MEAM (force field) gives CoFe₂ (space group R32) (-0.75% biaxial strain in the (0001) plane) a volume of 11.4 Å³ per atom.

GGA-PBEsol gives ordered Hf₀.₂₅Zr₀.₂₅Ti₀.₅O₂ (space group Cm) (-3% uniaxial strain along [010], other dimensions held) a lowest optical phonon at the zone centre (negative if imaginary) of 94.32 cm⁻¹, a mean electronic relative permittivity of 4.891 and a long-wavelength refractive index (mean over directions) of 2.212.

GGA-PBE gives InNPSc (space group P3m1) a calculated smallest direct gap of 0.996 eV.

GGA-PBE gives ordered Rb₀.₅K₀.₅PbI₃ (space group P4/mmm) a mean electron mass of 0.15 electron masses.

PET-OMat-S (machine-learned potential) gives hexagonal Li3P (space group P63/mmc) a shear modulus (Hill average) of 35.05 GPa, a Young's modulus (Hill average) of 81.33 GPa, an elastic constant C11 of 99.23 GPa, an elastic constant C12 of 21.82 GPa, an elastic constant C13 of 1.52 GPa and an elastic constant C33 of 111.2 GPa.

PBE0 gives B1 cesium bromide (at 3 GPa) a calculated smallest direct gap of 6.599 eV. When CsBr (Pm-3m) at ambient pressure is measured, the band gap is 7.3 eV.

GGA-PBE predicts that GeO₄Ti (space group Pmn2₁) has a hole mass (harmonic mean over directions) of 1.772 m_e.

GW (G₀W₀@PBE) predicts that MgZnO2 (space group P3m1) (-2.4% uniaxial strain along [11-20]) has a calculated smallest direct gap of 3.217 eV. In the lab, MgZnO2 (alloy, P63mc) shows a band gap of 4.5 eV (film).

r2SCAN meta-GGA gives L12 NbZn₃ a volume of 15.0 Å³ per atom. As measured, it has a volume of 15.22 Å³/atom (diffraction).

BLYP predicts that Br₂CuF₂Sc (space group P4mm) (on the lattice of CuScF2Cl2) has a density of states within about 0.2 eV of the Fermi level of 0.129 states/eV per atom.

PBE+D3(BJ) gives InBNAs (space group R3m) an energy of formation of -0.10 eV per atom.

Stillinger-Weber (force field) gives HgZnSSe (space group P3m1) (+1.6% biaxial strain in the (0001) plane) (remark: without LO-TO splitting) a top optical phonon of 413 cm⁻¹.

GGA-PBEsol gives ordered In₀.₇₅Al₀.₂₅S (space group I-42m) a density of 4.470 g/cm³, a mean distance to the nearest neighbour of 2.521 Å, a lattice constant a of 7.693 Å, a lattice constant c of 6.273 Å and a mean distance from the S site to its 2 nearest neighbours of 2.383 Å.

DFT-LDA predicts that Ge₄NbTi (space group F222) (remark: doubtful: it includes the strain energy of another functional's geometry) has an energy of formation of -0.47 eV per atom.

GGA-PBEsol predicts that La₂ScTi (space group Pmm2) has a density of states within about 0.2 eV of the Fermi level of 1.942 states/eV per atom and a mean Fermi velocity of 1.714 10⁵ m/s.

GGA-PBEsol gives NaN3 (space group C2/m) (at 6 GPa) (remark: doubtful) a mean electron mass of 2.10 electron masses.

DFT-LDA gives Co₂Fe₃MnNi₂ (space group Fmmm) a calculated band gap of 0.00 eV.

WC predicts that ordered PbSe₀.₂₅Te₀.₇₅ (space group P3m1) has a calculated smallest direct gap of 0.927 eV.

HSE06 hybrid DFT gives CrSi (chromium monosilicide) (space group P6₃/mmc) (spins alternating (0001) planes) a largest spin moment on one atom of 2.765 μB.

MACE-MPA-0 (machine-learned potential) gives Hg₂MgSTe₂ (space group Imm2) (+2% uniaxial strain along [100]) a lowest optical phonon at the zone centre (negative if imaginary) of 18.57 cm⁻¹.

r2SCAN meta-GGA predicts that ordered Sc₀.₂₅In₀.₂₅Al₀.₅N (space group P3m1) (-3% biaxial strain in the (10-10) plane) has a volume of 12.2 Å³ per atom.

AM05 predicts that Hf₂LaRbS₆ (space group P4/mmm) has a hole mass (harmonic mean over directions) of 0.684 m_e.

MACE-MPA-0 (machine-learned potential) predicts that AuAg8In2Sb (space group Amm2) (-0.8% biaxial strain in the (001) plane) has a volume of 19.5 Å³ per atom.

DFT-LDA gives ZrN (zirconium nitride) (space group P6₃/mmc) (-0.5% biaxial strain in the (11-20) plane) (remark: without LO-TO splitting) a top optical phonon of 669 cm⁻¹.